DFT results

TlPbCuSiO4 in P21 by r2SCAN+U -> incompressibility 23 GPa
YTa6O12 in Imm2 by r²SCAN -> formation energy per atom -2.98 eV per atom
Be₃TeS₂(110) slab in Cmc2₁ by r2SCAN+rVV10 -> surface formation energy 0.58 J m-2
Al₂WCN₂ in R3m by r²SCAN -> energy width ΔE of the transparent range above the lowest plasmon resonance 0.00 eV, width of the spectral range with hyperbolic behavior 0.73 eV, C*ab 4, CIE L* 57, CIELAB a* -1, CIELAB b* -4
3C-SiC in F-43m by an optimally tuned hybrid (PBE-based) -> calculated Eg^dir − Eg (optimally tuned hybrid) 3.47 eV, optimally tuned short-range exact-exchange fraction 24.1 %, quadratic spread of the Wannier function used to tune the functional 2.06 Å²
gallium tantalate (GaTaO₄) in Cmmm by r²SCAN -> incompressibility 219 GPa
La₃Bi₃O₁₁ in Pn3̄ by Meep, on r2SCAN -> extinction ratio of the wire-grid polariser at a wavelength of 248 nm 11.2 dB, wire-grid polarizer transmittance at 248 nm 67 %
bismuth telluroiodide (BiTeI) in R3̄m by r2SCAN+rVV10 -> magnetization M 0.00 μ_B/atom
Lu₂ZnS₄ in P3m1, gap: HSE06, wavelength: 589, thickness: 500 by r2SCAN+rVV10 -> calculated Kane parameter Ep for the transition across the lowest direct bandgap 0.35 eV
α-bismuth oxide by r2SCANh -> static dielectric constant ε0 29.9; vs expt.: static permittivity 18.2 (298 K, at 2 MHz)
Pt3Ga2Al4 in P-3m1 by r²SCAN -> calculated energy band gap 0.00 eV
TiV2Mo6 in P-31m, (11-21) surface by r²SCAN -> surface formation energy 3.15 J m-2
Nd₂Cd₆O₉ in P3̄1m by Meep, on r2SCAN with the gap of HSE06 -> extinction ratio of the wire-grid polariser at a wavelength of 193 nm 14.6 dB, wire-grid polarizer transmittance at 193 nm 45 %
anatase HfO2 in I41/amd by r2SCAN, without spin-orbit coupling, over all directions -> effective mass of electrons 0.65 m_e
Cu2Nb4O11 in C2/c by r2SCAN+U -> density ρ 5.34 g/cc
GaAlSi₂As₂(112̄1) slab in P6₃mc by r2SCAN+rVV10 (remark: may be polar) -> surface formation energy 1.20 J m-2
SrCaO₂ in P4/mmm by a thermal average over PBEsol's bands (fitted to HSE06's) -> electron conductivity effective mass (HSE06) 0.562 m_e
CuMgCdInTe₄ in I4̄ by r2SCAN+rVV10 -> magnetization M 0.00 μ_B/atom
Hf₂MoO₆ in P1̄ by Boltzmann equation in r2SCAN+U -> κC/(κP + κC) at T = 300 K (r2SCAN+U phonon BTE) 1.69 %, mean phonon Γ/ω at 300 K (r2SCAN+U BTE) 1.27 %
BaLaAlO₄ in P2₁2₁2₁ by HSE06 -> calculated energy band gap 6.07 eV
Al2Si5C5N2 in R3m by r²SCAN -> average volume per atom 10.4 Å^3/atom
Ge₇Se₈ in Amm2 by HSE06 -> calculated min. direct gap 1.20 eV, calculated band gap including spin-orbit coupling 0.83 eV
Ni₂Ga₂Ge₂O₉ in P3̄c1 by r2SCAN+U -> density ρ 6.32 g/cc, E_hull (compound itself excluded from the hull) 68 meV/atom
Na₇BiMg₂HgTeO₁₂ in C2 by r²SCAN -> rigidity modulus 52 GPa, modulus of elasticity in tension 130 GPa
BeSiS₃ in C222₁, temperature: 300 by Boltzmann equation in r2SCAN+rVV10 -> average lattice thermal conductivity at 300 K (r2SCAN+rVV10) 24.2 W/m-K, lattice thermal conductivity along the least conductive direction at 300 K (BTE, r2SCAN) 17.29 W/m-K, ratio of maximum to minimum directional lattice thermal conductivity at 300 K from the Boltzmann transport equation with the r2SCAN functional 1.62, mean fractional phonon linewidth at T = 300 K from r²SCAN Boltzmann transport calculations 0.45 %, ratio of coherence conductivity κc to total lattice thermal conductivity κL at 300 K (BTE with the r2SCAN functional) 0.68 %
IrPdIn₂ in P4/mmm by Meep, on r2SCAN+rVV10 -> contrast for dense lines and spaces on the mask 95.5 %, mask-induced best-focus difference between two pitches 5.7 nm
CaSn(BO3)2 in R-3 by r²SCAN -> average volume per atom 11.0 Å^3/atom; vs expt.: volume 10.96 Å³/atom (diffraction)
Lu₂PSe in R3̄m by r2SCAN+rVV10, from the Fermi surface -> average unscreened plasma frequency 4.90 eV
yttrium oxycarbonate (Y₂O₂(CO₃)) in Cmcm by r²SCAN -> average volume per atom 12.1 Å^3/atom
platinum diselenide (PtSe₂) in R3̄m, (0001) surface plane by r2SCAN+D4 -> surface formation energy 0.09 J m-2
Tl₂Sb₃AsO₁₂ in P312 by r2SCAN+rVV10 -> formation energy per atom -1.34 eV per atom
NaCd13 in Fm-3c by r²SCAN -> magnetization M 0.00 μ_B/atom